NiSO4·H2O in C2/c was studied in optB88-vdW, where its Ni spin moment equals 1.59 μB.
diamond cubic Si in Fd-3m (on the r2SCAN structure) was studied in QSGW, where its calculated E<sub>g</sub> (direct) equals 3.59 eV. Measurements on it find a smallest direct gap of 3.5 eV (approximate value).
Bi<sub>2</sub>Hg<sub>3</sub>S<sub>2</sub>Cl<sub>8</sub> in C2/m was studied in HSE06 hybrid DFT, where its V/N equals 27.9 A^3/atom. In experiments on it, the volume is 26.40 Å³/atom (293 K, diffraction).
beta-RuP4 in P-1 (on the r2SCAN structure) was studied in r2SCAN with independent particles and HSE06's gap, where absorption reaches 1 per μm (remark: by direct transitions alone, 0.35 eV above the indirect gap), where its calculated optical band gap equals 2.27 eV. In the lab, it shows a band gap of 0.64 eV (h, triclinic, powder, 400 to 550 K, thermal gap, twice the resistivity activation energy, resistivity vs temperature).